{"formula": "D023 MnPd3", "sg": "I4/mmm", "lab value": "a = 3.913, c = 15.496 Å (diffraction)", "xc": "GGA-PBEsol", "remark": "not the ground state", "lattice parameter a [Å]": 3.868, "unit-cell parameter c [Å]": 15.38, "density [g/cm^3]": 10.81, "average nearest-neighbor distance [Å]": 2.719}
{"formula": "PbHgTe2", "sg": "C2/m", "case": "ε_biax = -2.4% in the (010) plane", "xc": "r²SCAN", "lattice parameter a [Å]": 7.478, "b-axis length [Å]": 14.13, "unit-cell parameter c [Å]": 7.488, "density [g/cm^3]": 8.778, "average nearest-neighbor distance [Å]": 2.967, "d_min(Te–first shell) [Å]": 2.905}
{"formula": "Ca3Zn2Ga", "sg": "P-3m1", "xc": "r²SCAN", "lattice parameter a [Å]": 5.161, "unit-cell parameter c [Å]": 12.68, "density [g/cm^3]": 3.640, "average nearest-neighbor distance [Å]": 3.147, "d_min(Ca–first shell) [Å]": 3.129, "maximum first-shell bond length around calcium [Å]": 3.205}
{"formula": "Al6Se5S", "sg": "P3m1", "case": "pressurized to 1.5 GPa", "xc": "HSE06+D3", "lattice parameter a [Å]": 3.672, "unit-cell parameter c [Å]": 23.98, "density [g/cm^3]": 3.491, "average nearest-neighbor distance [Å]": 2.404, "d_min(Al–first shell) [Å]": 2.334, "maximum first-shell bond length around aluminum [Å]": 2.558}
{"formula": "ScAgCr2O8", "sg": "I-4m2", "case": "at 8 GPa", "xc": "HSE06", "lattice parameter a [Å]": 6.852, "unit-cell parameter c [Å]": 5.990, "density [g/cm^3]": 4.544, "average nearest-neighbor distance [Å]": 1.722, "d_min(Cr–first shell) [Å]": 1.627, "maximum first-shell bond length around chromium [Å]": 1.628}
{"formula": "Al2SeSCl2", "sg": "Pm", "case": "+2.4% uniaxial strain along [010]", "xc": "HSE06+D3", "lattice parameter a [Å]": 6.388, "b-axis length [Å]": 3.792, "unit-cell parameter c [Å]": 6.360, "density [g/cm^3]": 2.543, "average nearest-neighbor distance [Å]": 2.172, "d_min(S–first shell) [Å]": 2.294}
{"formula": "NbWCN", "sg": "P3m1", "case": "pressurized to 12 GPa", "xc": "r²SCAN", "lattice parameter a [Å]": 3.013, "unit-cell parameter c [Å]": 10.63, "density [g/cm^3]": 12.03, "average nearest-neighbor distance [Å]": 2.154, "d_min(C–first shell) [Å]": 2.079, "maximum first-shell bond length around carbon [Å]": 2.276}
{"formula": "Cu2ZnSnS4", "sg": "Pmn21", "lab value": "Cu2ZnSnS4 (tetragonal, I-4): density = 4.6 g/cm³", "xc": "HSE06", "lattice parameter a [Å]": 7.652, "b-axis length [Å]": 6.668, "unit-cell parameter c [Å]": 6.334, "density [g/cm^3]": 4.515, "average nearest-neighbor distance [Å]": 2.338}
{"formula": "TiZrN2", "sg": "C2/m", "case": "ε_[010] = +0.8%, uniaxial", "xc": "r²SCAN", "lattice parameter a [Å]": 13.68, "b-axis length [Å]": 3.150, "unit-cell parameter c [Å]": 6.234, "density [g/cm^3]": 6.368, "average nearest-neighbor distance [Å]": 2.174, "d_min(Zr–first shell) [Å]": 2.218}
{"formula": "Ta3NbO10", "sg": "Cm", "case": "+0.8% biaxial strain in the (001) plane", "xc": "HSE06", "lattice parameter a [Å]": 7.727, "b-axis length [Å]": 7.756, "unit-cell parameter c [Å]": 6.762, "density [g/cm^3]": 6.806, "average nearest-neighbor distance [Å]": 1.931, "d_min(O–first shell) [Å]": 1.864}
{"formula": "Ba3Au2Zn2P4", "sg": "P-3m1", "xc": "r²SCAN", "lattice parameter a [Å]": 4.320, "unit-cell parameter c [Å]": 16.55, "density [g/cm^3]": 6.585, "average nearest-neighbor distance [Å]": 2.700, "d_min(Ba–first shell) [Å]": 3.242, "maximum first-shell bond length around barium [Å]": 3.689}
{"formula": "NbSTe", "sg": "Cm", "case": "pressurized to 1.5 GPa", "xc": "r2SCAN+rVV10", "lattice parameter a [Å]": 26.56, "b-axis length [Å]": 3.489, "unit-cell parameter c [Å]": 6.037, "density [g/cm^3]": 6.100, "average nearest-neighbor distance [Å]": 2.562, "d_min(S–first shell) [Å]": 2.413}
{"formula": "BaAg2Pd", "sg": "Cmcm", "case": "ε_biax = -0.8% in the (100) plane", "xc": "r²SCAN", "lattice parameter a [Å]": 4.552, "b-axis length [Å]": 10.96, "unit-cell parameter c [Å]": 7.920, "density [g/cm^3]": 7.728, "average nearest-neighbor distance [Å]": 2.822, "d_min(Pd–first shell) [Å]": 2.745}
{"formula": "Mg2PbCl6", "sg": "P-31m", "xc": "HSE06", "lattice parameter a [Å]": 6.496, "unit-cell parameter c [Å]": 6.255, "density [g/cm^3]": 3.403, "average nearest-neighbor distance [Å]": 2.551, "d_min(Mg–first shell) [Å]": 2.504, "maximum first-shell bond length around magnesium [Å]": 2.504}
{"formula": "alpha-germanium selenide", "sg": "Pnma", "case": "ε_[010] = -0.75%, uniaxial", "lab value": "GeSe (Pnma): a = 10.79, b = 3.82, c = 4.38 Å (diffraction, on the paper's own axes); unstrained GeSe (orthorhombic, Pnma): density = 5.6 g/cm³ (298 K)", "xc": "r2SCAN+rVV10", "lattice parameter a [Å]": 11.01, "b-axis length [Å]": 3.775, "unit-cell parameter c [Å]": 4.569, "density [g/cm^3]": 5.303, "average nearest-neighbor distance [Å]": 2.556, "d_min(Se–first shell) [Å]": 2.556}
{"formula": "Ca2Fe2N3", "sg": "C2/m", "case": "ε_[010] = -2.4%, uniaxial", "xc": "r²SCAN", "lattice parameter a [Å]": 9.905, "b-axis length [Å]": 3.184, "unit-cell parameter c [Å]": 5.614, "density [g/cm^3]": 4.562, "average nearest-neighbor distance [Å]": 2.008, "d_min(N–first shell) [Å]": 1.799}
{"formula": "Fe3Pt2Ni", "sg": "C2/m", "case": "at 6 GPa", "xc": "GGA-PBEsol", "lattice parameter a [Å]": 12.78, "b-axis length [Å]": 2.619, "unit-cell parameter c [Å]": 4.465, "density [g/cm^3]": 13.77, "average nearest-neighbor distance [Å]": 2.520, "d_min(Ni–first shell) [Å]": 2.526}
{"formula": "SrCu4Sn2", "sg": "I4/mcm", "lab value": "a = 8.176, c = 7.799 Å (single crystal, diffraction)", "xc": "GGA-PBEsol", "lattice parameter a [Å]": 8.089, "unit-cell parameter c [Å]": 7.728, "density [g/cm^3]": 7.609, "average nearest-neighbor distance [Å]": 2.639}
{"formula": "wurtzite-stannite copper zinc germanium sulfide", "sg": "Pmn21", "case": "ε_[010] = +0.8%, uniaxial", "lab value": "Cu2ZnGeS4 (Pmn21): a = 7.509, b = 6.479, c = 6.192 Å (powder, on the paper's own axes); unstrained Cu2ZnGeS4 (orthorhombic wurtz-stannite, Pmn21): density = 4.35 g/cm³ (calculated from X-ray cell)", "xc": "r²SCAN", "lattice parameter a [Å]": 7.392, "b-axis length [Å]": 6.531, "unit-cell parameter c [Å]": 6.161, "density [g/cm^3]": 4.393, "average nearest-neighbor distance [Å]": 2.266, "d_min(Cu–first shell) [Å]": 2.277}
{"formula": "In2GaP2As", "sg": "Immm", "case": "pressurized to 5 GPa", "xc": "r²SCAN", "lattice parameter a [Å]": 3.728, "b-axis length [Å]": 5.344, "unit-cell parameter c [Å]": 11.49, "density [g/cm^3]": 6.327, "average nearest-neighbor distance [Å]": 2.623, "d_min(In–first shell) [Å]": 2.687}
{"formula": "C5H5ClIN", "sg": "P21/m", "xc": "HSE06+D3", "lattice parameter a [Å]": 6.899, "b-axis length [Å]": 6.588, "unit-cell parameter c [Å]": 8.499, "density [g/cm^3]": 2.128, "average nearest-neighbor distance [Å]": 1.243, "conventional unit cell angle β [°]": 102.8}
{"formula": "Ca5Ga2P4", "sg": "Cmce", "case": "pressurized to 2 GPa", "xc": "r²SCAN", "lattice parameter a [Å]": 5.565, "b-axis length [Å]": 12.70, "unit-cell parameter c [Å]": 16.12, "density [g/cm^3]": 2.703, "average nearest-neighbor distance [Å]": 2.579, "d_min(P–first shell) [Å]": 2.422}
{"formula": "Cs6OSe2", "sg": "P-3m1", "case": "at 1.5 GPa", "xc": "HSE06", "lattice parameter a [Å]": 7.874, "unit-cell parameter c [Å]": 6.078, "density [g/cm^3]": 4.943, "average nearest-neighbor distance [Å]": 2.979, "d_min(Cs–first shell) [Å]": 2.795, "maximum first-shell bond length around cesium [Å]": 2.795}
{"formula": "Cs2TlCl5", "sg": "I4mm", "xc": "HSE06", "lattice parameter a [Å]": 7.911, "unit-cell parameter c [Å]": 9.874, "density [g/cm^3]": 3.479, "average nearest-neighbor distance [Å]": 2.803}
{"formula": "NaInTiF6", "sg": "P312", "xc": "GGA-PBEsol", "lattice parameter a [Å]": 5.700, "unit-cell parameter c [Å]": 5.406, "density [g/cm^3]": 3.272, "average nearest-neighbor distance [Å]": 2.022}
{"formula": "Fe5Ir", "sg": "Cmmm", "xc": "GGA-PBEsol", "lattice parameter a [Å]": 4.042, "b-axis length [Å]": 8.641, "unit-cell parameter c [Å]": 4.043, "density [g/cm^3]": 11.09, "average nearest-neighbor distance [Å]": 2.462}
{"formula": "ZrPt2S4Te2", "sg": "C2/m", "xc": "r²SCAN", "lattice parameter a [Å]": 18.57, "b-axis length [Å]": 3.621, "unit-cell parameter c [Å]": 6.589, "density [g/cm^3]": 6.497, "average nearest-neighbor distance [Å]": 2.498, "conventional unit cell angle β [°]": 93.73}
{"formula": "PbAl2SnO6", "sg": "Amm2", "xc": "HSE06", "lattice parameter a [Å]": 3.396, "b-axis length [Å]": 7.409, "unit-cell parameter c [Å]": 8.937, "density [g/cm^3]": 7.029, "average nearest-neighbor distance [Å]": 1.908}
{"formula": "C6H4BBrO2", "sg": "C2/c", "case": "ε_biax = -1.5% in the (001) plane", "lab value": "C6H4BBrO2 (C2/c): a = 10.725, b = 10.068, c = 7.208 Å (120 K, X-ray diffraction, on the paper's own axes)", "xc": "HSE06+D3", "lattice parameter a [Å]": 10.51, "b-axis length [Å]": 9.957, "unit-cell parameter c [Å]": 7.291, "density [g/cm^3]": 1.979, "average nearest-neighbor distance [Å]": 1.243, "d_min(H–first shell) [Å]": 1.080}
{"formula": "Fe7Sn", "sg": "I4/mmm", "case": "ε_[001] = -1%, uniaxial", "xc": "GGA-PBEsol", "lattice parameter a [Å]": 4.038, "unit-cell parameter c [Å]": 11.78, "density [g/cm^3]": 8.811, "average nearest-neighbor distance [Å]": 2.463, "d_min(Sn–first shell) [Å]": 2.576, "maximum first-shell bond length around tin [Å]": 2.943}
{"formula": "Ga3Al4P6As", "sg": "R3m", "xc": "HSE06", "lattice parameter a [Å]": 3.881, "unit-cell parameter c [Å]": 66.52, "density [g/cm^3]": 3.318, "average nearest-neighbor distance [Å]": 2.369, "d_min(As–first shell) [Å]": 2.405, "maximum first-shell bond length around arsenic [Å]": 2.448}
{"formula": "MoPd4Ag", "sg": "Pmmm", "case": "+2.4% biaxial strain in the (010) plane", "xc": "r²SCAN", "lattice parameter a [Å]": 2.831, "b-axis length [Å]": 3.883, "unit-cell parameter c [Å]": 8.499, "density [g/cm^3]": 11.19, "average nearest-neighbor distance [Å]": 2.732, "d_min(Mo–first shell) [Å]": 2.725}